{"compound": "antifluorite Li2Se", "space_group": "Fm-3m", "system": "at 1.5 GPa", "method": "PBEsol", "elastic stiffness coefficient c44 [GPa]": 30.86, "Poisson's ratio (Voigt–Reuss–Hill average)": 0.218, "longitudinal acoustic velocity (polycrystalline average) [km s⁻¹]": 5.093, "vt (polycrystal) [km s⁻¹]": 3.056, "Debye temperature (elastic) [K]": 393.1}
{"compound": "NaTl-type LiZn", "space_group": "Fd-3m", "method": "PBEsol", "elastic stiffness coefficient c44 [GPa]": 52.23, "Poisson's ratio (Voigt–Reuss–Hill average)": 0.241, "longitudinal acoustic velocity (polycrystalline average) [km s⁻¹]": 4.534, "vt (polycrystal) [km s⁻¹]": 2.649, "Debye temperature (elastic) [K]": 363.6}
{"compound": "MoSiC2", "space_group": "P-4m2", "method": "MACE-MPA-0 (machine-learned potential)", "elastic stiffness coefficient c44 [GPa]": 58.03, "Poisson's ratio (Voigt–Reuss–Hill average)": 0.305, "longitudinal acoustic velocity (polycrystalline average) [km s⁻¹]": 6.790, "vt (polycrystal) [km s⁻¹]": 3.597, "Debye temperature (elastic) [K]": 529.5}
{"compound": "wurtzite AlAs", "space_group": "P63mc", "method": "PET-OMAD-S (machine-learned potential)", "elastic stiffness coefficient c44 [GPa]": 29.52, "Poisson's ratio (Voigt–Reuss–Hill average)": 0.285, "HV (empirical estimate) [GPa]": 5.333, "longitudinal acoustic velocity (polycrystalline average) [km s⁻¹]": 5.636, "vt (polycrystal) [km s⁻¹]": 3.091, "Debye temperature (elastic) [K]": 361.4, "measured": "AlAs (F-43m): Knoop hardness = 5 GPa, longitudinal speed of sound = 5.7 km/s (approximate, derived from GaAs/AlAs superlattice line frequencies with elastic model, along growth axis, Raman folded acoustic phonons); AlAs (cubic, F-43m): Debye temperature = 417 K (300 K); AlAs (zincblende, F-43m): Poisson's ratio = 0.3"}
{"compound": "AuAl2", "space_group": "Fm-3m", "system": "on the lattice of PtAl2", "method": "PBE", "elastic stiffness coefficient c44 [GPa]": 51.98, "Poisson's ratio (Voigt–Reuss–Hill average)": 0.365, "longitudinal acoustic velocity (polycrystalline average) [km s⁻¹]": 4.905, "vt (polycrystal) [km s⁻¹]": 2.260, "Debye temperature (elastic) [K]": 292.0, "measured": "unstrained AuAl2 (Fm-3m): Debye temperature = 192 K (from 197Au recoil-free fraction, Mössbauer recoil-free fraction)"}
{"compound": "sphalerite (ZnS)", "method": "PBEsol", "elastic stiffness coefficient c44 [GPa]": 48.37, "Poisson's ratio (Voigt–Reuss–Hill average)": 0.313, "longitudinal acoustic velocity (polycrystalline average) [km s⁻¹]": 5.478, "vt (polycrystal) [km s⁻¹]": 2.859, "Debye temperature (elastic) [K]": 355.9, "measured": "C44 = 44.6 GPa (sphalerite, single crystal, 298 K), Poisson's ratio = 0.31 (cubic, polycrystal, 293 K), longitudinal speed of sound = 5.31 km/s (sphalerite, mean value for mineral), transverse speed of sound = 2.78 km/s (from the shear modulus and density), Debye temperature = 315 K (zincblende)"}
{"compound": "rhombohedral Al4C3", "system": "at 20 GPa", "method": "PET-OMAD-S (machine-learned potential)", "elastic stiffness coefficient c44 [GPa]": 112.3, "Poisson's ratio (Voigt–Reuss–Hill average)": 0.286, "longitudinal acoustic velocity (polycrystalline average) [km s⁻¹]": 10.92, "vt (polycrystal) [km s⁻¹]": 5.982, "Debye temperature (elastic) [K]": 910.6}
{"compound": "GaP", "system": "at 2 GPa", "method": "PBEsol", "elastic stiffness coefficient c44 [GPa]": 68.36, "Poisson's ratio (Voigt–Reuss–Hill average)": 0.259, "longitudinal acoustic velocity (polycrystalline average) [km s⁻¹]": 6.226, "vt (polycrystal) [km s⁻¹]": 3.549, "Debye temperature (elastic) [K]": 435.0, "measured": "GaP (F-43m) at ambient pressure: longitudinal speed of sound = 6.32 km/s (298 K), transverse speed of sound = 3.75 km/s, Debye temperature = 446 K (300 K); GaP (zincblende, F-43m): C44 = 70.47 GPa (single crystal, 300 K, n-type, 1-8e16 cm-3); GaP (zincblende, F-43m) at ambient pressure: Poisson's ratio = 0.307"}
{"compound": "fcc K", "method": "PBEsol", "elastic stiffness coefficient c44 [GPa]": 2.75, "intraband plasma frequency ωp (isotropic average) [eV]": 4.223, "direction-averaged ρλ [10⁻¹⁶ Ω m²]": 21.84, "Poisson's ratio (Voigt–Reuss–Hill average)": 0.343, "measured": "K (bcc, Im-3m): plasma energy = 3.72 eV (optical); K (phase not stated): Poisson's ratio = 0.35 (83 K)"}
{"compound": "NiCuAl3", "space_group": "P3m1", "method": "SevenNet-0 (machine-learned potential)", "elastic stiffness coefficient c44 [GPa]": 29.39, "Poisson's ratio (Voigt–Reuss–Hill average)": 0.376, "longitudinal acoustic velocity (polycrystalline average) [km s⁻¹]": 6.064, "vt (polycrystal) [km s⁻¹]": 2.707, "Debye temperature (elastic) [K]": 374.0}
{"compound": "Li", "space_group": "Fm-3m", "method": "LDA", "elastic stiffness coefficient c44 [GPa]": 11.87, "Poisson's ratio (Voigt–Reuss–Hill average)": 0.324, "measured": "Li (bcc, Im-3m): Poisson's ratio = 0.36 (298 K)"}
{"compound": "ZrAg2Cd", "space_group": "Fm-3m", "method": "PBEsol", "elastic stiffness coefficient c44 [GPa]": 74.71, "Poisson's ratio (Voigt–Reuss–Hill average)": 0.360}